Computed values

1. Ag3Al in C2/c, neutral Al-on-Ag antisite (next to 9 Ag and 3 Al), 32-atom cell, Ag-rich: N12 (remark: doubtful: it includes the strain energy of another functional's geometry) formation energy 0.13 eV
2. Sc2Rh4ZnGa in P4/mmm: BEEF-vdW DOS within ~0.4 eV of EF 0.329 states/eV per atom
3. Au12AgZn3 in P4/mmm, neutral Au(i) defect, 32-atom simulation cell: AM05 (remark: doubtful) DOS within ~0.4 eV of EF 0.259 states/eV per atom
4. Pd2Co2Ni2SiGe2 in Pm: SevenNet-0 (machine-learned potential) average volume per atom 12.9 Å^3/atom
5. LiCrGe2O6 in C2/c: GGA-PBEsol largest local spin magnetic moment μ_spin 2.433 μB [experiment: LiCrGe2O6 (P21/c): ordered moment 2.33 μB (for Cr)]
6. V12Ir3Rh in Fm-3: r²SCAN DOS within ~0.4 eV of EF 0.748 states/eV per atom, excess enthalpy over a mechanical mixture of Pm-3n V3Ir and Pm-3n V3Rh 0.178 meV atom⁻¹
7. RhSn2 in Fm-3m: HSE DOS within ~0.4 eV of EF 0.313 states/eV per atom
8. Sr6PtBi2 in P-62m: vdW-DF-cx DOS within ~0.4 eV of EF 0.626 states/eV per atom